Simulation summary

Crystal	Symmetry	Case	Theory	Remark	Result	experimental value
Rh1 V1	Cmmm	-0.75% uniaxial strain along [010]	DFT (r2SCAN)	-	longest center-to-vertex distance in the V coordination polyhedron 2.798 Å; mean strain normal to the load axis 0.248 %	-
Mn7Pd9	I4/mmm	+2.4% biaxial strain in the (110) plane	DFT-PBEsol	not the ground state	ε<sub>⊥</sub> (normal to the (110) plane) -2.130 %	-
Ba3Ti2O7	Imm2	-	DFT (LDA)	-	calculated band gap 2.1 eV	-
Mg2 O4 Sn1 Zn1	P2/m	at 16 GPa	hybrid DFT (HSE06)	-	calculated E<sub>g</sub> (direct) 1.642 eV; median ħω of optical transitions 5.960 eV	-
C4 Mo1 V3	Imma	-	DFT-PBEsol	-	ΔH<sub>f</sub> -0.4 eV atom⁻¹	-
Bi1 In1 Te3	R3m	on the lattice of BiAsTe3	r²SCAN+D3(BJ)	doubtful: the gap is so narrow that the bands may be crossed or inverted	calculated E<sub>g</sub> (direct) 1.101 eV	-
Ba3V2O8	R-3m	+1% biaxial strain in the (0001) plane	G0W0+BSE	-	lowest direct exciton binding energy 1.971 eV; lowest dipole-allowed exciton energy 4.519 eV; RI at 589 nm (incl. excitons) 1.926	-
Al2 In2 S1 Te3	P3m1	-	PBEsol+SOC	-	calculated E<sub>g</sub> (direct) 0.391 eV	-
Ir3 Nb1 V2	P4/mmm	-	HSEsol	-	lowest optical phonon frequency at Γ (imaginary shown as negative) 73.78 cm-1	-
As1 C1 Cu1 S1	R3m	-	DFT (r2SCAN)	-	calculated E<sub>g</sub> (direct) 1.645 eV	-
alpha-HgS	-	+4.5% shear strain between [1-100] and [11-20]	vdW-DF	-	calculated E<sub>g</sub> (direct) 0.704 eV	unstrained HgS (α (cinnabar, hexagonal), P3121): band gap 2.0 eV
Be1 Cd3 S2 Te2	Pm	+1.5% biaxial strain in the (001) plane	DFT-PBEsol	-	average electron effective mass 0.11 mₑ	-
C<sub>20</sub>H<sub>28</sub>O<sub>4</sub>	P-1	-	rVV10	doubtful: the cell isn't fully relaxed	ΔH<sub>f</sub> -0.2 eV atom⁻¹	-
La2 Mg1 N3	Immm	-	hybrid DFT (HSE06)	-	lowest optical phonon frequency at Γ (imaginary shown as negative) -397.0 cm-1	-
S1 Te1 Ti1	I2<sub>1</sub>2<sub>1</sub>2<sub>1</sub>	-	PBEsol+DMFT	-	largest screened d-shell local moment in the paramagnetic phase 0.077 μB; max. instantaneous d moment 1.510 μB	-
Pb6 S1 Se6 Sn2 Te1	Imm2	-	DFT-PBEsol	-	ΔH<sub>f</sub> -0.5 eV atom⁻¹	-
Mg2 Pb4 Se5 Te1	P-3m1	-	DFT (r2SCAN)	-	ΔH<sub>f</sub> -0.8 eV atom⁻¹	-
Pb2Sn2MgSe5	R3m	-	DFT-PBEsol	-	ΔH<sub>f</sub> -0.6 eV atom⁻¹	-
Co1 Ta7	Pm-3	+1.5% biaxial strain in the (001) plane, other dimensions held	EAM (force field)	-	strain energy per atom 8.747 meV atom⁻¹; average in-plane stress (tensile positive) 5.102 GPa	-
Cd4 S1 Se1 Te2	P-4m2	-	hybrid DFT (HSE06)	-	calculated E<sub>g</sub> (direct) 1.433 eV	-
Bi2 S3	Pccn	-	MACE-MPA-0 (machine-learned potential)	-	mean atomic volume 30 Å³/atom	Bi2 S3 (Pnma): volume 24.91 Å³/atom (diffraction)
Sb2AsTe	C2/m	-	HISS	-	mean atomic volume 27 Å³/atom	-
Bi2 O4 Zn1	C2/m	-	HISS	doubtful	reciprocal of the direction-averaged inverse hole effective mass 1.934 mₑ	-
A15 Cr3Ru	Pm-3n	-	GAM	-	ΔH<sub>f</sub> 0.3 eV atom⁻¹	-
As1 Br1 Se1	P6<sub>3</sub>mc	-	HSE06+D3	-	calculated E<sub>g</sub> (direct) 1.880 eV; isotropic shear modulus μ (Hill approximation) 13.15 GPa; VRH Young's modulus 33.09 GPa; elastic tensor component C<sub>11</sub> 80.14 GPa; elastic tensor component C<sub>12</sub> 26.11 GPa; elastic tensor component C<sub>13</sub> 5.81 GPa	-
La2 O7 Pd2	Fd-3m	-	DFT-PBEsol	-	reciprocal of the direction-averaged inverse hole effective mass 1.672 mₑ; isotropic shear modulus μ (Hill approximation) 74.14 GPa; VRH Young's modulus 195.5 GPa; elastic tensor component C<sub>11</sub> 255.9 GPa; elastic tensor component C<sub>12</sub> 140.7 GPa	-
F1 Lu1 S1	R-3m	+1.12% shear strain between [0001] and [11-20]	PBEsol+D3	-	calculated E<sub>g</sub> (direct) 3.053 eV	-
Mo2 Nb1 Se8 W1	Imm2	-	vdW-DF-cx	-	density of electronic states g(E) within roughly 0.4 eV on either side of the Fermi level 0.284 states/eV per atom	-
P1 S2 Sc4 Se1	Cmmm	-	DFT (r2SCAN)	-	mean atomic volume 19 Å³/atom	-
Se4 Te2 V3	P3m1	spins ferromagnetic	rev-vdW-DF2	-	mean atomic volume 22 Å³/atom	-
Ag1 Mg1 Y2	Amm2	-	DFT-PBEsol	-	ΔH<sub>f</sub> -0.1 eV atom⁻¹	-
Ba2 Ca1 Ru1 Se6	I4/m	-	DFT (LDA)	-	net magnetic moment μ 0.0 μB per atom	-